Computed values

Calculations on Al4 S1 Se5 [No. 8] with PET-MAD-S 1.6 (machine-learned potential) yield a volume of 24.8 Å³ per atom.
Calculations on a (111)-oriented intermetallic RhIn2 surface [No. 225] (d_slab = 3.6 Å) with DFT (r2SCAN) yield a surface energy of 0.92 J/m².
With SOGGA, we obtain for intermetallic TiTaMo2 [No. 63] a density of states within about 0.2 eV of the Fermi level of 1.270 states/eV per atom.
With GAM, we obtain for Ba_La (next to 1 Bi, 3 Sb and 2 Te) in Bi1 La6 Sb3 Te2 [No. 2] (1 in every 18 substituted) (remark: doubtful: it includes the strain energy of another functional's geometry) a substitution energy of 0.10 eV.
Calculations on NaCl-type NpTe with DFT (PBEsol) yield a lattice constant a of 6.102 Å, a density of 10.66 g/cm³, a mean distance to the nearest neighbour of 3.051 Å and a shortest distance between two atoms of 3.051 Å. Measurements on it find a = 6.204 Å (NaCl type, 298 K).
Calculations on intermetallic MnFe2Ga3 [No. 65] with DFT (PBEsol) yield a density of states within about 0.4 eV of the Fermi level of 0.664 states/eV per atom and a largest spin moment on one atom of 2.579 μB.
Calculations on a two-dimensional structure of Hf3 S5 Te1 [No. 157] (1L nanosheet) with DFT (r2SCAN) yield an ionization potential of 6.13 eV.
Calculations on Ge1 Si4 Sn5 [No. 8] with DFT (PBEsol) yield a density of states within about 0.4 eV of the Fermi level of 0.107 states/eV per atom and an energy of mixing from SnGe and SnSi in the Cm structure of 7.367 meV/atom.
Calculations on v_Sc[0] in intermetallic Sc2FePt [No. 225] (32 atoms per supercell) with DFT (r2SCAN) yield a mean outward shift of the defect site's first shell of neighbours of 0.030 Å and a largest shift of a host atom of 0.102 Å.
With DFT (PBEsol), we obtain for K2PbSeTe [P21/m] a hole mass (harmonic mean over directions) of 0.615 m_e.
With DFT (PBEsol), we obtain for a (010)-oriented intermetallic FeNi5 surface [No. 65] (d_slab = 15.6 Å) a mean distance to the nearest neighbour of 2.423 Å, a distance between the film's outermost nuclei of 13.73 Å and a shortest distance between two atoms of 2.389 Å.
With MACE-MPA-0 (machine-learned potential), we obtain for the (100) facet of hafnium zirconium nitride HfZrN2 [No. 59] (d_slab = 14.1 Å) a surface energy of 2.19 J/m².
With DFT (r2SCAN), we obtain for a (100)-oriented intermetallic SrCa2Cu9 surface [No. 12] (d_slab = 12.6 Å) (remark: doubtful: the k-mesh, or the interpolation on it, may be too coarse) a density of states within about 0.2 eV of the Fermi level of 0.362 states/eV per atom.
With DFT (PBEsol), we obtain for Sb_As[0] (site 1 of 3) in Al7 As3 P3 Sb1 [No. 44] (28 atoms per supercell) a computed widest gap near the Fermi level of 0.791 eV and a computed gap between filled and empty levels of 0.791 eV.
Calculations on intermetallic YbMgSn [No. 157] with hybrid DFT (HSE06) (remark: 4f levels left out) yield a computed widest gap near the Fermi level of 0.202 eV and a computed gap between filled and empty levels of 0.202 eV.
Calculations on v_Bi[0] in intermetallic Pd3Au4Bi [No. 139] (32-atom host supercell, chemical potentials taken from the elemental phases) with SOGGA (remark: doubtful: it includes the strain energy of another functional's geometry) yield a formation energy of 2.20 eV.
With DFT (r2SCAN), we obtain for intermetallic Ba2Au3Zn4Al [No. 115] a lattice constant a of 4.509 Å and a lattice constant c of 11.08 Å.
Calculations on Sb_Sn in B1 Sc3 Sn1 [No. 166] (1 in every 7 substituted) with SG4 yield a computed gap between filled and empty levels of 0.000 eV.
With r2SCAN+rVV10, we obtain for the (110) facet of titanium iron nitride Ti3FeN [No. 63] (d_slab = 5.7 Å) a density of states within about 0.2 eV of the Fermi level of 0.703 states/eV per atom.
With r2SCAN+rVV10, we obtain for Cu_Rh in intermetallic TiVRhGa [No. 216] (1 in every 8 substituted) a substitution energy of 2.62 eV.
With PET-OMat-S+D3(BJ) (machine-learned potential), we obtain for S_Se[0] (site 5 of 5) in Al1 Ga7 S3 Se5 [No. 156] (48-atom host supercell, chemical potentials taken from the elemental phases) a formation energy of -0.36 eV.
Calculations on a neutral O vacancy (next to 2 Mo) in Ba2MoO4 [I4/mmm] (35-atom cell) with DFT (PBEsol) yield a density of states within about 0.4 eV of the Fermi level of 0.471 states/eV per atom.
With PBEsol+U+SOC, we obtain for the (100) surface of PrRh2Si2 [I4/mmm] (4.0 Å film) a computed band gap of 0.00 eV. Experimentally, bulk PrRh2Si2 (ThCr2Si2-type body-centred tetragonal, I4/mmm) has a band gap of 0 eV (metallic, no gap).
Calculations on In_Ti in Ruddlesden–Popper Sr3Ti2O7 (1 in every 8 substituted) with B1WC (remark: doubtful: the moment doesn't fit the electron count, so bands are partly filled on this k-mesh) yield a computed widest gap near the Fermi level of 2.619 eV, a computed gap between filled and empty levels of 0.000 eV, a net spin moment of the cell of 0.500 μB and a largest spin moment on one atom of 0.096 μB. Measurements on undoped Sr3Ti2O7 (I4/mmm) find a band gap of 3.44 eV (powder, 295 K, diffuse reflectance).
With hybrid DFT (HSE06), we obtain for intermetallic Ni6ZnSn [No. 187] (remark: doubtful: the cells may be in different spin or electronic states, so their differences needn't come from the stated change) a density of states within about 0.4 eV of the Fermi level of 0.383 states/eV per atom, a spin polarisation near the Fermi level of -39.25 % and a largest spin moment on one atom of 0.716 μB.
With DFT (r2SCAN), we obtain for a (100)-oriented intermetallic Y2Co2Ga surface [No. 65] (d_slab = 5.6 Å) a density of states within about 0.2 eV of the Fermi level of 0.565 states/eV per atom, a spin polarisation near the Fermi level of -16.47 % and a largest spin moment on one atom of 1.761 μB.
With PET-OMAD-S (machine-learned potential), we obtain for the zirconium iridium phosphide Zr2IrP [No. 11] a lowest optical phonon at the zone centre (negative if imaginary) of 94.60 cm⁻¹.
Calculations on Ca2MgS3 [P-3m1] with MS0 yield a computed smallest direct gap of 4.083 eV.
With SevenNet-0 (machine-learned potential), we obtain for intermetallic Fe3Al2 [No. 43] a volume of 12.2 Å³ per atom.
With MVS, we obtain for the (100) surface of MgGaAs [C2] (14.8 Å film) an ionization potential of 4.77 eV.
With DFT (r2SCAN), we obtain for Ta2VRh [P42/mmc] a lattice constant a of 5.068 Å and a lattice constant c of 4.955 Å.
With PET-MAD-S 1.6+D3(BJ) (machine-learned potential), we obtain for a sheet of Al2S2Se [C2/m] (4 layers) a cleavage energy of 0.28 J/m².